Calculated properties

Task: estimate the HSEsol result for a (1 1 0) slab of L21 Zr2TiAl (7.2-Å-thick slab).
Answer: calculated band gap 0.00 eV

Q: What does hybrid DFT (HSE06) give for PbCu2O3 (Cmmm)?
A: The calculated band gap is 0.00 eV.

Task: estimate the HISS result for a (1 0 0) slab of BaZnBiSb (I4/mmm) (6.8-Å-thick slab).
Answer: calculated band gap 0.00 eV

Task: estimate the hybrid DFT (HSE06) result for a (1 1 0) slab of V2MoSi (Ama2) (5.8-Å-thick slab).
Answer: calculated band gap 0.00 eV

Q: What does hybrid DFT (HSE06) give for Sc4Ag2ZnGa (R-3m)?
A: The calculated band gap is 0.00 eV.

Task: estimate the hybrid DFT (HSE06) result for Ca4InSnGe4 (P4/m).
Answer: calculated band gap 0.00 eV

Task: estimate the rVV10 result for an isolated sheet of InSb2Se (R3m) (number of layers: 2).
Answer: calculated band gap 0.00 eV

In the lab, Ba2In2O5 (Ima2) shows an optical gap of 2.94 eV (at an unstated temperature, by diffuse reflectance spectroscopy, on a polycrystal).
Q: What does hybrid DFT (HSE06) give for a (0 0 1) slab of barium indium oxide (C2/m) (17.8-Å-thick slab)?
A: The calculated band gap is 2.48 eV.

Q: What does hybrid DFT (HSE06) give for BaSrBi4O12 (C2/m)?
A: The calculated band gap is 2.71 eV.

Task: estimate the DFT (PBEsol) result for a (10-10) slab of MgIrGe (P-62m) (5.7-Å-thick slab).
Answer: calculated band gap 0.00 eV

Q: What does PBEsol+DMFT give for a (1 0 0) slab of VRhAs (Pnma) (9.1-Å-thick slab)?
A: The calculated band gap is 0.00 eV.

Q: What does hybrid DFT (HSE06) give for a (0001) slab of Cu2Sn3 (R-3c) (7.9-Å-thick slab)?
A: The calculated band gap is 0.00 eV.

Task: estimate the DFT (r2SCAN) result for the (100) surface of Li2CN2 (I4/mmm) (7.3 Å film).
Answer: calculated band gap 4.09 eV

Q: What does hybrid DFT (HSE06) give for a (0 0 1) slab of La2In (Pnma) (19.5-Å-thick slab)?
A: The calculated band gap is 0.00 eV.

Task: estimate the hybrid DFT (HSE06) result for the (10-10) surface of Zr6CO2 (P-31m) (4.9 Å film).
Answer: calculated band gap 0.00 eV

Task: estimate the hybrid DFT (HSE06) result for Cs2Li3Br5 (C2/m).
Answer: calculated band gap 5.55 eV

Q: What does DFT (LDA) give for the (110) surface of PtPS (P213) (8.2 Å film)?
A: The calculated band gap is 0.00 eV.

Task: estimate the HSE06+D3 result for a sheet of CdPSe2S (C2/m) (1 layer).
Answer: calculated band gap 2.62 eV

Task: estimate the hybrid DFT (HSE06) result for a (11-20) slab of Pt2Zn4AlSi (P-6m2) (6.3-Å-thick slab).
Answer: calculated band gap 0.00 eV

Experiment gives bulk Sc2S3 (Fddd) a band gap of 2.8 eV.
Task: estimate the DFT (r2SCAN) result for a (0 1 0) slab of discandium trisulfide (Fddd) (10.3-Å-thick slab).
Answer: calculated band gap 1.52 eV

Q: What does HSEsol give for a (10-10) film of RuB (about 12 Å thick, with P for the outermost B)?
A: The calculated band gap is 0.00 eV.

Q: What does HSE06+D3(BJ) give for an isolated sheet of Hf2ZrSnS8 (Pm) (number of layers: 2)?
A: The calculated band gap is 1.67 eV.

Q: What does DFT (PBEsol) give for BaSr3Si6 (Amm2)?
A: The calculated band gap is 0.00 eV.

Task: estimate the DFT (PBEsol) result for IrCo4Ni3 (P3m1).
Answer: calculated band gap 0.00 eV

Q: What does hybrid DFT (HSE06) give for a (0 1 0) slab of yttrium monocarbide (C2/m) (7.0-Å-thick slab)?
A: The calculated band gap is 0.00 eV.

Task: estimate the hybrid DFT (HSE06) result for IrNiCu4Ag (Cm).
Answer: calculated band gap 0.00 eV

Q: What does TASK give for Se3S (P1)?
A: The calculated band gap is 1.72 eV.

Task: estimate the hybrid DFT (HSE06) result for a (1 0 0) slab of TaW4 (I4/m) (17.8-Å-thick slab).
Answer: calculated band gap 0.00 eV

Task: estimate the DFT (r2SCAN) result for HfSiC2 (Pmc2_1).
Answer: calculated band gap 0.56 eV

Q: What does hybrid DFT (HSE06) give for a (1 1 0) slab of HfZrCSi (P4/mmm) (10.0-Å-thick slab)?
A: The calculated band gap is 0.00 eV.

Q: What does DFT (PBEsol) give for a (1 0 0) slab of SrMgAg5 (I-4m2) (10.8-Å-thick slab)?
A: The calculated band gap is 0.00 eV.

In the lab, bulk Cu0.8Ni0.2 (alloy) shows a band gap of 0 eV (metallic, no gap).
Task: estimate the DFT (r2SCAN) result for a (1 1 0) slab of NiCu4 (I4/m) (4.0-Å-thick slab).
Answer: calculated band gap 0.00 eV